Calculated properties

BaPdS2 (barium palladium sulfide) (#74) by SevenNet-0 (machine-learned potential) → volume 23 Å³/atom
ordered Sc0.6In0.2Ga0.2N (#8), -2.4% biaxial strain in the (001) plane by DFT (PBEsol) → volume 11 Å³/atom
Nb2S3Se (P3m1) by optB88-vdW → volume 21 Å³/atom
TeMoO6 (#99) by PET-OMAD-S (machine-learned potential) → volume 14 Å³/atom
ordered Sn0.25Ge0.75 (#186), +1% biaxial strain in the (0001) plane by DFT (PBEsol) → volume 26 Å³/atom
Hg3SSeTe (#156) by PBE+D3 → volume 30 Å³/atom
beta-quartz GeO2 by MS2 → volume 17 Å³/atom [measured: GeO2 (P42/mnm): volume = 9.26 Å³/atom (diffraction)]
Au-Cu compound Au3Cu4 (#44) by DFT (PBEsol) → volume 14 Å³/atom